Calculated properties

crystal; symmetry; case; functional; remark; volume [Å³ per atom]; expt.
orthorhombic PtCoCuAl; Pmmm; P = 9 GPa; CHGNet 0.3.0 (machine-learned potential); -; 12.4; -
cubic NiGe (nickel monogermanide); P2_13; -; MACE-MPA-0 (machine-learned potential); -; 13.0; NiGe (Pnma): volume 13.40 Å³/atom (diffraction)
cubic Li2S (dilithium sulfide); Fm-3m; -; PBEsol+D3(BJ); -; 14.6; volume 15.62 Å³/atom (diffraction)
MnFe2Ge; R-3m; -; DFT-PBE; doubtful; 11.6; -